Calculated properties

Task: estimate the PBEsol result for Mg₄Zn₂S₃Te₃ (space group P3m1, trigonal) (lattice parameters set to Cd₄Zn₂S₃Te₃ values).
Answer: bulk elastic modulus 41 GPa

Task: estimate the HSE06 result for Mg₃InHf₄Co₆ (space group Pm, monoclinic).
Answer: calculated VBM–CBM gap 0.00 eV

Task: estimate the MS2 result for CuAgF₂ (space group Pmma, orthorhombic).
Answer: mean density of states in a window of roughly ±0.2 eV centred on EF 0.884 states/eV per atom

Task: estimate the r²SCAN result for moganite (SiO2) (space group C2/c) (-0.8% biaxial strain in the (010) plane).
Answer: calculated VBM–CBM gap 6.64 eV
As measured, unstrained SiO2 (amorphous, fused silica) has a band gap of 9.0 eV (298 K).

Task: estimate the r²SCAN result for Ge₄SiC (space group P3m1, trigonal) (-3% biaxial strain parallel to (0001), zero out-of-plane strain).
Answer: average nearest-neighbour interatomic distance 2.181 Å, minimum distance from Ge to its nearest neighbors 1.999 Å and first-shell Ge bond distance (max.) 2.382 Å

Task: estimate the PBEsol result for SnGeSe₂ (space group C2/m, monoclinic) (under uniaxial strain of +2% in the [0001] direction).
Answer: volume per atom 23.9 Å^3/atom

Q: What does HSE06 give for Pb5S2SeTe2 (space group I4mm) (+3% biaxial strain in the (110) plane)?
A: The calculated VBM–CBM gap is 1.14 eV.

Q: What does TM give for BeCu₂GeS₄ (space group Ama2, orthorhombic)?
A: The mh* (harmonic average over directions) is 0.536 m_e.

Task: estimate the WC result for HfIrNi (space group Cmcm, orthorhombic).
Answer: mean density of states in a window of roughly ±0.2 eV centred on EF 0.716 states/eV per atom

Task: estimate the rVV10 result for ErSBr (space group Pmmn, orthorhombic).
Answer: volumetric mass density 5.371 g/cm^3, average nearest-neighbour interatomic distance 2.752 Å, a 4.093 Å, cell parameter along the b axis 5.375 Å, c 7.848 Å and S-site bond length averaged over the 4 nearest neighbours 2.735 Å
When it is measured, the density is 5.39 g/cm³ (FeOCl type, X-ray density).

Task: estimate the HSE06 result for Y₅Mo₂O₁₂ (space group C2/m, monoclinic) (uniaxial [100] strain of +3%, laterally clamped).
Answer: total magnetic moment per atom 0.05 μB/atom

Q: What does r2SCAN+D3(BJ) give for MgSc2SnO6 (space group P-3m1)?
A: The heat of formation is -2.90 eV atom⁻¹.

Q: What does LDA give for Ta₂S₈ICl (space group C2, monoclinic)?
A: The calculated VBM–CBM gap is 0.00 eV.

Task: estimate the SevenNet-0+D3(BJ) (machine-learned potential) result for BaAs₂O₆ (space group C2/c, monoclinic) (uniaxial [001] strain of +1.5%, laterally clamped).
Answer: E(ε) − E(0) 1.377 meV atom⁻¹ and uniaxial stress (+ tensile, − compressive) 2.016 GPa

Q: What does PBEsol+SOC give for URuGa (space group P6̄2m, hexagonal)?
A: The mean density of states in a window of roughly ±0.2 eV centred on EF is 1.882 states/eV per atom, the largest local magnetic moment (spin contribution) is 1.101 Bohr magnetons and the maximum absolute m_orb over all atomic sites is 1.277 Bohr magnetons.

Q: What does r²SCAN give for TaZnAl₂ (space group I4̄m2, tetragonal)?
A: The volumetric mass density is 8.059 g/cm^3, the average nearest-neighbour interatomic distance is 2.663 Å, the a is 3.766 Å, the c is 8.727 Å and the shortest Zn–X distance (X any atom) is 2.663 Å.

Q: What does sX-LDA give for MgAl2Te4 (space group Ama2) (on the lattice of MgGa2Te4)?
A: The calculated VBM–CBM gap is 1.30 eV.

Task: estimate the CHGNet 0.3.0 (machine-learned potential) result for Cu2Ga4S6IBr (space group P1) (at 3 GPa).
Answer: volume per atom 21.2 Å^3/atom

Q: What does LDA give for OF₂ (space group P4₂/mnm, tetragonal) (remark: doubtful: it includes the strain energy of another functional's geometry)?
A: The relative energy E_rel (reference: Pnma structure) is 488.2 meV atom⁻¹.

Task: estimate the PBEsol+SOC result for EuIr2Sb2 (space group I4/mmm).
Answer: calculated VBM–CBM gap 0.00 eV

Q: What does SOGGA11 give for VO₂ (space group Pa3̄, cubic)?
A: The calculated VBM–CBM gap is 0.00 eV.
In the lab, VO2 (monoclinic, P21/c) shows a band gap of 0.7 eV (low-temperature semiconducting phase).

Q: What does PET-OMat-S (machine-learned potential) give for VGeO₄ (space group Pmmn, orthorhombic)?
A: The shear sound speed (polycrystalline) is 4.779 km/s and the ΘD (elastic) is 734.7 K.

Q: What does DD-r2SCANH give for Ba2TlNbO6 (space group R-3)?
A: The calculated direct gap Eg,dir is 4.531 eV.

Task: estimate the r2SCAN+D3(BJ) result for C6H12N2PdS4 (space group P-1) (-2% biaxial strain in the (100) plane).
Answer: volume per atom 10.8 Å^3/atom

Task: estimate the HSE06 result for chalcopyrite CuInS₂ (P = 6 GPa).
Answer: volume per atom 20.0 Å^3/atom
Measurements on CuInS2 (I-42d) at ambient pressure find a volume of 21.22 Å³/atom (diffraction).

Q: What does r2SCAN+D3(BJ) give for C₁₀H₁₀O₄S₂ (space group P1̄, triclinic)?
A: The volume per atom is 9.7 Å^3/atom.
As measured, C10H10O4S2 (P-1) has a volume of 10.29 Å³/atom (296 K, diffraction).

Task: estimate the rev-vdW-DF2 result for Sn₂WMoS₈ (space group P3m1, trigonal) (under uniaxial strain of -1% in the [11̄00] direction).
Answer: a 3.361 Å, minimum distance from Mo to its nearest neighbors 2.453 Å and first-shell Mo bond distance (max.) 2.467 Å

Task: estimate the PBEsol result for Pt4NiCd (space group P4/mmm).
Answer: a 2.788 Å, c 11.42 Å, volumetric mass density 17.80 g/cm^3 and average nearest-neighbour interatomic distance 2.681 Å

Task: estimate the r²SCAN result for PtFe (space group R3̄m, rhombohedral).
Answer: mean density of states in a window of roughly ±0.2 eV centred on EF 0.793 states/eV per atom, mean carrier speed at the Fermi energy 4.513 10⁵ m/s, spin polarization near the Fermi level -60.55 %, Hill shear modulus 84.06 GPa, aggregate Young's modulus Y (VRH) 223.4 GPa and c11 354.5 GPa
When PtFe (P4/mmm) is measured, the shear modulus is 90.5 GPa (293 K, electromagnetic acoustic resonance) and the Young's modulus is 237.2 GPa (293 K, electromagnetic acoustic resonance).

Q: What does r²SCAN give for Hf₂N₂Se (space group P3̄m1, trigonal)?
A: The median ħω of optical transitions is 5.855 eV and the relative energy E_rel (reference: P63/mmc structure) is 14.30 meV atom⁻¹.

Task: estimate the TPSS result for MoP (space group P63/mmc) (+2% biaxial strain in the (0001) plane, other dimensions held).
Answer: mean density of states in a window of roughly ±0.2 eV centred on EF 0.443 states/eV per atom and mean carrier speed at the Fermi energy 5.667 10⁵ m/s

Q: What does PBEsol+DMFT give for SrMnIrAs2 (space group F222)?
A: The calculated VBM–CBM gap is 0.00 eV.